First-principles data

Within DFT (PBEsol), ScInN2 (space group I4_1/amd, #141) (under 5 GPa pressure) is found to have a calculated min. direct gap of 1.908 eV. In8Te2Se3S3 (space group Pm, #6) (biaxially strained by +1.5% in the (001) plane) was studied in PBE+D3(BJ), where its calculated min. direct gap equals 0.185 eV. Within PBE0@PBE, Sn3PO4F3 (space group R3, #146) is found to have a calculated min. direct gap of 5.669 eV. Experimentally, it has a band gap of 4.31 eV (powder, 295 K, diffuse reflectance). Within DFT-LDA, GeSi2O6 (space group C222, #21) (biaxially strained by -1% in the (001) plane) is found to have a calculated min. direct gap of 4.642 eV.